Simulation summary

| Compound | Symmetry | Case | Method | Formation energy per atom [eV/atom] | measured |
|---|---|---|---|---|---|
| ScOI | P21/c | - | r2SCAN+D4 | -2.83 | - |
| TaHg4Cl6 | Cmcm, no. 63 | - | r2SCAN+rVV10 | -1.05 | - |
| ordered Ba0.8Ca0.2O | I4, no. 79 | - | r2SCAN+rVV10 | -2.87 | - |
| AcBaTe2 | P4/mmm, no. 123 | - | r2SCAN+rVV10 | -1.92 | - |
| Ga4Mg4Ba3 | I4/mmm, no. 139 | - | DFT-r2SCAN | -0.38 | - |
| LuRa2AsO6 | Fm-3m, no. 225 | - | DFT-r2SCAN | -2.72 | - |
| Na3TeF | Pm-3m, no. 221 | - | HSE06+D3 | -1.85 | - |
| Be2ZnP2 | R3m | - | DFT-PBEsol | -0.14 | - |
| MgTe | P63/mmc | - | r2SCAN+rVV10 | -0.94 | MgTe (phase not stated): formation enthalpy -50 kcal/mol (298 K) |
| ScHf3Si4 | Pm | - | r2SCAN+rVV10 | -0.87 | - |
| Sn2AlCuAs4 | I-4, no. 82 | - | DFT-HSE06 | -0.23 | - |
| ZrMoP | P-62m | no spin | DFT-r2SCAN | -1.07 | - |
| CaOsO3 | Cmcm | - | DFT-r2SCAN | -1.98 | - |
| BiCuTe2 | P3m1 | - | DFT-PBE | -0.13 | BiCuTe2 (phase not stated): formation enthalpy -61.3 kJ/mol (298 K, EMF) |
| KTa(BO3)2 | R-3 | - | r2SCAN+rVV10 | -2.80 | - |
| KC2O3F3 | P1, no. 1 | - | DFT-r2SCAN | -1.79 | - |
| Li2InSi | F-43m | - | DFT-r2SCAN | -0.04 | - |
| GaSr6Ge | P-6, no. 174 | - | DFT-r2SCAN | -0.33 | - |
| Hg5SbTe4 | I-4m2 | - | r2SCAN+rVV10 | -0.07 | - |
| Sr3O4 | Cm, no. 8 | - | DFT-r2SCAN | -2.57 | - |
| In2HgPdRa | I4mm, no. 107 | - | r2SCAN+rVV10 | -0.52 | - |
| MoTiH3 | P4/nmm, no. 129 | - | DFT-r2SCAN | -0.31 | - |
| Al2Pd | Fm-3m, no. 225 | - | DFT-PBE | -0.61 | - |
| Al2Y3 | P4/mbm, no. 127 | - | DFT-PBEsol | -0.33 | Al2Y3 (P42/mnm): formation enthalpy -234.4 kJ/mol (Calvet calorimetry) |